Computed values

PBE run on 10H-SiC (P3m1), +2% uniaxial strain along [1-100] finished: volume = 10.6 A^3/atom [measured: unstrained SiC (P3m1): volume 10.34 Å³/atom (diffraction)]
PET-OMat-S (machine-learned potential) run on delta-TiCu, [100] axis strained uniaxially by +1.2% (remark: without LO-TO splitting) finished: highest optical phonon frequency at Γ = 212 1/cm
MACE-MPA-0 (machine-learned potential) run on SnGeSi4 (Cm) (remark: without LO-TO splitting) finished: highest optical phonon frequency at Γ = 415 1/cm
MACE-MPA-0 (machine-learned potential) run on Cs2LiVS4 (Fddd), [010] axis strained uniaxially by -1.2% finished: volume = 32.8 A^3/atom [measured: unstrained Cs2LiVS4 (Fddd): volume 29.98 Å³/atom (diffraction)]
PBE run on ScGa2AlO6 (R3), ordered, space group R3, 50% unlike pairs finished: formation energy = -2.47 eV/atom
revPBE run on Ag5CuGaSn (Pmm2) finished: volume = 18.4 A^3/atom
r2SCAN run on Pb2SnTiO6 (P4/mmm) (remark: doubtful) finished: orientationally averaged effective hole mass (harmonic average) = 0.530 m0
PBE+D3(BJ) run on SnSiO4 (I-4), +0.5% (110) biaxial strain finished: effective mass of electrons = 0.61 m0
PBE run on NbV2O6 (P-3m1) (remark: doubtful) finished: maximum atom-resolved spin moment = 1.225 μ_B
LDA run on AgGaOSe (Pmm2) finished: mean density of states in a window of roughly ±0.2 eV centred on E_F = 0.304 states/eV per atom, mean magnitude of the group velocity on the Fermi surface = 5.371 10⁵ m/s
GLLB-SC run on silicon dioxide (SiO2) (C2/c), [100] axis strained uniaxially by -0.75% (remark: doubtful) finished: orientationally averaged effective hole mass (harmonic average) = 3.349 m0
PBE run on WMoCSi (Pmm2) finished: bulk modulus B = 249 GPa
WC run on Cs2PbCdCl6 (P4/mmm) finished: orientationally averaged effective hole mass (harmonic average) = 0.239 m0
r²SCAN+D3(BJ) run on Al4Sb3P (P-43m), constrained to the Al4As3P lattice finished: single-crystal elastic constant C11 = 160.9 GPa, single-crystal elastic constant C12 = 122.0 GPa, single-crystal elastic constant C44 = -24.75 GPa
GLLB-SC run on tungsten disulphide (WS2) (P63/mmc), [1-100] axis strained uniaxially by -1.5% finished: calculated band gap = 1.37 eV [measured: unstrained WS2 (P63/mmc): band gap 1.38 eV]
PBE0@PBE run on Li2NbBiO6 (R-3), under uniaxial strain of +1.5% in the [0001] direction, other dimensions fixed finished: calculated E_g (direct) = 3.869 eV
LDA run on HfZr2TiO8 (R3m) (remark: doubtful: it includes the strain energy of another functional's geometry) finished: formation energy = -3.78 eV/atom
PBEsol run on tin(IV) selenide (SnSe2) (P42/mnm) finished: volume = 27.5 A^3/atom [measured: SnSe2 (P-3m1): volume 25.64 Å³/atom (diffraction)]
PBE run on Fe3GaBi (R-3m), -0.8% (0001) biaxial strain finished: mean density of states in a window of roughly ±0.2 eV centred on E_F = 0.564 states/eV per atom, spin polarization near E_F = 7.51 %, maximum atom-resolved spin moment = 2.174 μ_B, ΔE vs. the undeformed cell = 1.282 meV atom⁻¹, half-trace of the in-plane stress tensor (compression negative) = -1.675 GPa
MACE-MPA-0 (machine-learned potential) run on Li2AuSb (F-43m), [111] axis strained uniaxially by +2.4% finished: volume = 18.2 A^3/atom [measured: unstrained Li2AuSb (F-43m): volume 16.71 Å³/atom (diffraction)]
PBE run on CsTlOs4O12 (I-4m2) finished: mean density of states in a window of roughly ±0.4 eV centred on E_F = 0.542 states/eV per atom
PBE run on Pd (Fm-3m) finished: volume = 15.5 A^3/atom [measured: volume 14.71 Å³/atom (diffraction)]
PET-OMat-S (machine-learned potential) run on In6NP3Sb2 (P3m1), [1-100] axis strained uniaxially by -2.4% finished: volume = 27.4 A^3/atom
PBEsol run on Fe2PtNi (Pmm2) finished: volume = 12.2 A^3/atom
HSE06@PBE run on InGa3Se3S (P3m1), at 1 GPa finished: calculated band gap = 1.40 eV
PBEsol run on LuGaO3 (Cm) finished: θ_D^el = 249.2 K
PBE run on VSSe, 2D slab, under an in-plane biaxial strain of +0.5% finished: work function φ = 5.23 eV
PET-OMAD-S (machine-learned potential) run on zinc silicon nitride (ZnSiN2) (P3m1), under uniaxial strain of +1.6% in the [1-100] direction, other dimensions fixed finished: lowest zone-center optical phonon frequency (negative if imaginary) = 161.5 1/cm
LDA run on Cd5HgSe3Te3 (Cm), [100] axis strained uniaxially by -0.5% finished: ΔE vs. the undeformed cell = 0.080 meV atom⁻¹, σ_uniaxial (tensile > 0) = -0.185 GPa
RPBE+D3 run on Zn2Ge2Se3Te3 (Cm), on the lattice of Zn2Si2Se3Te3 (remark: doubtful) finished: mean density of states in a window of roughly ±0.2 eV centred on E_F = 0.428 states/eV per atom
PBE run on NaLaVO4 (I4mm), spins alternating (110) planes finished: calculated band gap = 0.00 eV
PET-OMat-S (machine-learned potential) run on Sc5Al2N7 (R-3m), +0.5% (0001) biaxial strain finished: volume = 10.7 A^3/atom